{"compound": "V3Cu2", "space_group": "No. 139", "system": "under 9 GPa", "method": "AM05", "density of states within about 0.2 eV of the Fermi level [states/eV per atom]": 0.699}
{"compound": "SnHg4Se2Te3", "space_group": "No. 8", "method": "PET-MAD-S 1.6 (machine-learned potential)", "lowest optical phonon at the zone centre (negative if imaginary) [cm⁻¹]": -37.01}
{"compound": "Ga4AlP2As3", "space_group": "No. 160", "system": "(0001)-plane biaxial strain: +1.5%", "method": "HSE", "lowest optical phonon at the zone centre (negative if imaginary) [cm⁻¹]": 49.21}
{"compound": "CaB2HfO6", "space_group": "No. 167", "system": "(0001)-plane biaxial strain: -3.6%, cell clamped out of plane", "method": "SevenNet-0 (machine-learned potential)", "energy relative to the unstrained cell [meV/atom]": 29.49, "mean in-plane stress, positive in tension [GPa]": -12.23}
{"compound": "2H-WSe2", "system": "-3% axial strain in the [11-20] direction", "method": "HSEsol", "theoretical smallest direct gap [eV]": 2.101, "measured": "WSe2 (P63/mmc): smallest direct gap 1.69 eV (as the energy of the A exciton, extrapolated to 0 K, by reflectance contrast spectroscopy, on a flake 20 nm thick)"}
{"compound": "CdZn3S3Te", "space_group": "No. 8", "system": "+1.5% axial strain in the [100] direction", "method": "Stillinger-Weber (force field)", "lowest optical phonon at the zone centre (negative if imaginary) [cm⁻¹]": 76.65}
{"compound": "V2S3", "space_group": "No. 167", "method": "PBEsol+DMFT", "largest lasting moment of a d shell in the paramagnet [μB]": 0.925, "largest instantaneous moment of a d shell [μB]": 2.027, "mass enhancement of the quasiparticles": 2.291}
{"compound": "ZrHf2O6", "space_group": "No. 8", "method": "r2SCAN+D3(BJ)-ATM", "remark": "doubtful", "mean electron mass [m_e]": 2.36}
{"compound": "InVO4-III", "system": "+0.8% axial strain in the [100] direction", "method": "r²SCAN", "lowest optical phonon at the zone centre (negative if imaginary) [cm⁻¹]": 107.5, "mean electronic relative permittivity": 3.872, "long-wavelength refractive index (mean over directions)": 1.968}
{"compound": "Sr2GaNbO6", "space_group": "I4/m", "method": "EV93", "mean electronic relative permittivity": 4.592, "long-wavelength refractive index (mean over directions)": 2.143, "birefringence (extraordinary less ordinary index)": 0.010}
{"compound": "rutile SnO2", "space_group": "No. 136", "system": "-0.8% axial strain in the [110] direction", "method": "BEEF-vdW", "lowest optical phonon at the zone centre (negative if imaginary) [cm⁻¹]": 106.9}
{"compound": "Sr6SnO8", "space_group": "Fm-3m", "method": "GGA-PBEsol", "energy of formation [eV/atom]": -2.64}
{"compound": "PtNiSi", "space_group": "No. 156", "method": "r²SCAN", "theoretical band gap [eV]": 0.00, "measured": "PtNiSi (P-62m): band gap 0 eV (metallic, no gap)"}
{"compound": "ScHfRuNi", "space_group": "F-43m", "method": "WC", "theoretical band gap [eV]": 0.00}
{"compound": "In4Sn3Pb", "space_group": "No. 21", "method": "GGA-PBEsol", "volume [Å³/atom]": 26.6}
{"compound": "BiSbO4", "space_group": "Cm", "method": "r²SCAN", "remark": "without LO-TO splitting", "top optical phonon [cm-1]": 794, "measured": "BiSbO4 (C2/c): highest zone-centre phonon 783 cm⁻¹ (powder, Raman)"}
{"compound": "SrCaAg2Zn2Si4", "space_group": "No. 21", "method": "r²SCAN", "density [g/cm³]": 5.125, "mean distance to the nearest neighbour [Å]": 2.610, "lattice constant a [Å]": 6.025, "lattice constant b [Å]": 10.50, "lattice constant c [Å]": 6.006, "mean distance from the Zn site to its 4 nearest neighbours [Å]": 2.576}
{"compound": "Hf2CN", "space_group": "No. 141", "method": "GGA-PBEsol", "energy of formation [eV/atom]": -1.51}
{"compound": "Ga3N2P", "space_group": "No. 157", "method": "LAK", "volume [Å³/atom]": 14.5}
{"compound": "Zr3AuAl3Si2", "space_group": "No. 189", "method": "PET-OMat-S (machine-learned potential)", "remark": "without LO-TO splitting", "top optical phonon [cm-1]": 337}
{"compound": "Fe3Rh4Ge", "space_group": "No. 123", "system": "under 8 GPa", "method": "LDA", "density of states within about 0.2 eV of the Fermi level [states/eV per atom]": 1.037, "spin polarisation near the Fermi level [%]": -47.05, "largest spin moment on one atom [μB]": 2.963}
{"compound": "normal spinel MgAl2O4", "system": "-1% axial strain in the [110] direction", "method": "MACE-MPA-0 (machine-learned potential)", "volume [Å³/atom]": 9.7, "measured": "unstrained MgAl2O4 (Fd-3m): volume 9.45 Å³/atom (diffraction)"}
{"compound": "fergusonite LuNbO4", "system": "+2.4% strain along the [100] axis, no transverse cell relaxation", "method": "HSE", "theoretical band gap [eV]": 5.31}
{"compound": "Mn2FeAl3", "space_group": "No. 123", "system": "[001], [110] shear strain component = +4.5%", "method": "GGA-PBEsol", "remark": "without LO-TO splitting", "top optical phonon [cm-1]": 384}